When Cu2O (R-3m) (-1.2% uniaxial strain along [1-100]) is calculated with PET-OMAD-S (machine-learned potential), the softest optical mode frequency at q = 0 (negative if unstable) is 90.50 cm-1.

When Ba3CaMn4O12 (P-3m1) is calculated with PET-OMat-S (machine-learned potential) (remark: not the ground state), the average volume per atom is 13.0 Å³/atom.

We ran GGA-PBE on the zinc bismuth oxide ZnBi2O6 (Pmn21) (-2.4% axial strain in the [010] direction) and found that its maximum first-shell bond length around bismuth is 2.207 Å and its mean transverse strain ε_trans is 0.644 %.

When PtPdGeSi (Pm) (+2.4% uniaxial strain along [100], other dimensions held) is calculated with r²SCAN, the D(E) averaged from about 0.2 eV below to about 0.2 eV above EF is 0.272 states/eV per atom, the total energy per atom referenced to zero strain is 6.248 meV per atom and the stress along the uniaxial loading direction (positive for tension) is 5.361 GPa.

When TaNb2W3 (P2/m) is calculated with PET-OMat-S (machine-learned potential), the average volume per atom is 17.1 Å³/atom.

When B2 MgPd is calculated with CHGNet 0.3.0 (machine-learned potential) (remark: without LO-TO splitting), the highest phonon wavenumber at q = 0 (without LO–TO splitting) is 139 cm-1.

When shandite Ni3Sn2S2 is calculated with GGA-PBE, the average volume per atom is 17.2 Å³/atom. In experiments on Ni3Sn2S2 (R-3m), the volume is 16.25 Å³/atom (diffraction).

When ordered Mg0.5Zn0.5O (R-3m) is calculated with HSE06@PBE, the calculated Eg (direct) is 5.212 eV. In the lab, Mg0.5Zn0.5O (alloy, P63mc) shows a band gap of 4.5 eV (film).